{"formula": "W2SeS3", "sg": "Cmce", "case": "(001) surface", "xc": "DFT-r2SCAN", "ionization energy [eV]": 5.48}
{"formula": "Co3NaGe4", "sg": "R-3m", "xc": "DFT-r2SCAN", "bulk modulus B_0 [GPa]": 73}
{"formula": "CaSnTe2", "sg": "Cmcm", "case": "(010) surface", "xc": "r²SCAN+rVV10", "ionization energy [eV]": 4.25}
{"formula": "NdNi2Ge2", "sg": "I4/mmm", "xc": "DFT-r2SCAN", "enthalpy of formation [eV atom⁻¹]": -0.71}
{"formula": "Cs2CuVSe4", "sg": "Fddd", "xc": "r²SCAN+rVV10", "volume per atom [Å^3/atom]": 31.5}
{"formula": "Al4Zn7Cu6Se16", "sg": "P1", "xc": "DFT-r2SCAN", "volume per atom [Å^3/atom]": 21.7}
{"formula": "IrGa2Cu3O6(13-1) slab", "sg": "C2/m", "xc": "the study of adsorption in HSE06+D4 (starting from r²SCAN's structures)", "H2O adsorption energy (HSE06+D4) [eV]": -1.42}
{"formula": "Cs3Mg3CH3Br8", "sg": "Ama2", "xc": "r²SCAN+rVV10", "self-trapped hole (STH) binding energy [eV]": 1.26, "depth of the hole polaron level [eV]": 2.82}
{"formula": "ScVO4", "sg": "P2/c", "xc": "r²SCAN+U", "volume per atom [Å^3/atom]": 10.2, "expt.": "ScVO4 (I41/amd): volume 11.79 Å³/atom (296 K, diffraction)"}
{"formula": "LiAlP2S6", "sg": "C2", "xc": "r²SCAN+rVV10", "net spin moment [μ_B/atom]": 0.00}
{"formula": "LuIr4B4", "sg": "P2/c", "xc": "DFT-r2SCAN", "mass density [g/cm3]": 14.45, "signed distance to the hull of all other phases (positive above) [meV per atom]": -3, "crystal binding energy relative to isolated atoms [eV atom⁻¹]": 6.98, "total DOS at the Fermi energy [per eV per atom]": 0.25}
{"formula": "InMn7Ag7NdF48", "sg": "P1", "xc": "r²SCAN+U", "mass density [g/cm3]": 4.57, "signed distance to the hull of all other phases (positive above) [meV per atom]": 24}